First-principles data

Crystal; Space group; Case; Method; Remark; Result; measured
platinum ditelluride (PtTe2); P-3m1; (0001)-plane biaxial strain: -2.4%; SevenNet-0 (machine-learned potential); -; cell volume per atom 28 Å³ per atom; unstrained PtTe2 (P-3m1): volume = 24.43 Å³/atom (diffraction)
PbCd4S3Se2; C2/m; -; PET-MAD-S 1.6 (machine-learned potential); -; lowest zone-center optical phonon frequency (negative if imaginary) 45.99 cm^-1; -
hexagonal diamond silicon; -; +1% [0001] uniaxial strain; WC; -; lowest zone-center optical phonon frequency (negative if imaginary) 97.20 cm^-1; -
zinc hexafluorozirconate (ZnZrF6); R-3; -; DFT-r2SCAN; -; "calculated density 3.784 g/cm³; mean nearest-neighbor separation 2.016 Å; lattice constant a 5.416 Å; c 14.02 Å; mean distance between the zirconium site and the 6 closest atoms 2.016 Å"; -
CuIn3N2S2; P-4m2; -; HSE12s; -; calculated band gap E_g 0.2 eV; -
Sr3Cr2O6; I4/mmm; -; DFT-PBEsol; -; K_0 120 GPa; -
IrCu2Al; P2/m; -; DFT-PBEsol; -; lowest zone-center optical phonon frequency (negative if imaginary) 45.22 cm^-1; -
HfTi2ZrN4; P3m1; -; DFT-PBEsol; -; K_0 276 GPa; -
hexagonal CsMgCl3; P63/mmc; -; DFT-PBEsol; -; lowest zone-center optical phonon frequency (negative if imaginary) 33.42 cm^-1; -
ilmenite-type zinc metagermanate; R-3; (11-20)-plane biaxial strain: +3%; DFT-HSE06; -; calculated lowest direct bandgap 4.208 eV; -
AgCu2PS4; I-42m; -; DFT-HSE06; -; calculated lowest direct bandgap 2.542 eV; -
sphalerite zinc telluride; -; shear strain of +1.5% between the [001] and [110] directions; DFT-HSE06; -; calculated band gap E_g 2.2 eV; unstrained ZnTe (zinc blende, F-43m): band gap = 2.25 eV
cubic zirconium dioxide; Fm-3m; -; DFT-PBEsol; -; "lowest zone-center optical phonon frequency (negative if imaginary) 247.4 cm^-1; mean high-frequency relative permittivity 5.848; mean long-wavelength refractive index 2.418; birefringence (n_e − n_o) 0.000"; "electronic permittivity = 4.8 (cubic), refractive index = 2.15 (cubic, probably yttria-stabilised); ZrO2 (baddeleyite, P21/c): size of the birefringence = 0.07 (single crystal, at 589 nm)"
InBiTa2O8; P-1; -0.8% biaxial strain in the (001) plane; DFT-HSE06; -; cell volume per atom 13 Å³ per atom; -
LaYO2Te; I4mm; -; DFT-PBEsol; -; "elastic tensor component C13 43.71 GPa; elastic tensor component C33 118.6 GPa; elastic tensor component C44 18.66 GPa; VRH Poisson's ratio 0.303; longitudinal wave speed c_L in a polycrystal 4.460 km s⁻¹; transverse acoustic velocity v_T in polycrystalline form 2.370 km s⁻¹"; -
CuGeP2; I-42d; -; TASK; -; density of states N(E) averaged over approximately E_F ± 0.2 eV 0.476 states/eV per atom; -
Nb2TiSiC4; P3m1; +1.6% [11-20] uniaxial strain; DFT-PBEsol; -; cell volume per atom 13 Å³ per atom; -
Sb4O2S2TeSe; Cm; -; HSE06+D3(BJ); -; cell volume per atom 22 Å³ per atom; -
ordered Ni3Te1.5Se0.5; R3; -; DFT-r2SCAN; without LO-TO splitting; highest optical phonon frequency at Γ 265 cm^-1; -
TiAlC2; P3m1; in the WAlC2 lattice; LAK; -; "density of states N(E) averaged over approximately E_F ± 0.2 eV 0.567 states/eV per atom; average Fermi velocity 1.240 10⁵ m/s; spin polarization around the Fermi energy -99.77 %; highest spin magnetic moment among all atomic sites 0.325 μB"; -
VCr3Se5S; P1; -; DFT-PBEsol; -; cell volume per atom 18 Å³ per atom; -
fcc silver; -; (111)-plane biaxial strain: +1.5%; DFT-PBEsol; -; "density of states N(E) averaged over approximately E_F ± 0.2 eV 0.266 states/eV per atom; average Fermi velocity 14.10 10⁵ m/s; intraband plasma frequency ω_p (isotropic average) 9.128 eV; unscreened plasma energy in the basal plane 9.096 eV; ħω_p,c 9.190 eV; mean ρ_0 × λ over crystal directions 8.456 10⁻¹⁶ Ω m²"; unstrained Ag (Fm-3m): plasma energy = 9 eV, plasma energy = 9 eV (approximate, Drude plasma energy), plasma energy = 9.2 eV (optical constants)
zinc-blende CdSe; F-43m; +1.5% uniaxial strain along [110]; N12; without LO-TO splitting; highest optical phonon frequency at Γ 161 cm^-1; unstrained CdSe (zincblende, F-43m): zone-centre TO phonon = 169 cm⁻¹ (300 K)
strontium hafnate (SrHfO3); Cmcm; (001)-plane biaxial strain: +2%; DFT-PBEsol; -; cell volume per atom 14 Å³ per atom; -
Sr2BiSbO6; R-3; -; SevenNet-l3i5 (machine-learned potential); doubtful: the cell and its end members may not have kept one structure; E_mix (ref. SrBiO3 and SrSbO3, both R-3) -125.5 meV/atom; -
InGaAl3As5; Imm2; -; DFT-HSE06; -; electron effective mass m* 0.11 m_0; -
MgTlInCl4; Cm; -; TASK; doubtful; orientationally averaged effective hole mass (harmonic average) 1.988 m_0; -
IrRh2Pt; I-4m2; -; DFT-PBEsol; -; K_0 318 GPa; -
Mo2Ir; P-6m2; -; DFT-PBEsol; -; "calculated density 14.28 g/cm³; mean nearest-neighbor separation 2.727 Å; lattice constant a 2.748 Å; c 13.67 Å; mean distance between the molybdenum site and the 12 closest atoms 2.775 Å"; -
B2 CoAl; Pm-3m; +1% biaxial strain in the (111) plane; HSE03; -; "density of states N(E) averaged over approximately E_F ± 0.2 eV 0.231 states/eV per atom; average Fermi velocity 3.347 10⁵ m/s; E_strain 3.256 meV/atom; average of the two in-plane principal stresses (tension taken as positive) 4.598 GPa"; -
KNaMg2As2; P4mm; -; PET-OMat-S (machine-learned potential); -; "isotropic shear modulus μ (Hill approximation) 14.67 GPa; aggregate Young's modulus Y (VRH) 37.30 GPa; elastic tensor component C11 66.57 GPa; elastic tensor component C12 7.07 GPa; elastic tensor component C13 16.75 GPa; elastic tensor component C33 35.92 GPa"; -
Cd2ZnHgTe4; Pm; -; Stillinger-Weber (force field); -; cell volume per atom 32 Å³ per atom; -